Within HSE, NaYbP2S6 (P-1) is found to have a theoretical band gap of 1.60 eV.
Within HSE, ceria (CeO₂) is found to have a volume of 13.1 Å³/atom. Experiment gives it a volume of 13.20 Å³/atom (diffraction).
Within HSEsol, hexagonal Ti₃GeC₂ (P6₃/mmc) is found to have a bulk modulus of 205 GPa. In the lab, Ti3GeC2 (P63/mmc) shows a bulk modulus of 197 GPa (powder, diamond-anvil X-ray diffraction).
Within GGA-PBEsol, hcp cadmium is found to have an elastic constant C33 of 55.5 GPa, an elastic constant C44 of 19.4 GPa and an elastic constant C66 of 32.0 GPa. When it is measured, the C33 is 50.85 GPa (hexagonal, single crystal, 300 K), the C44 is 20.4 GPa (hcp, single crystal) and the C66 is 37.4 GPa (hcp, single crystal, 298 K).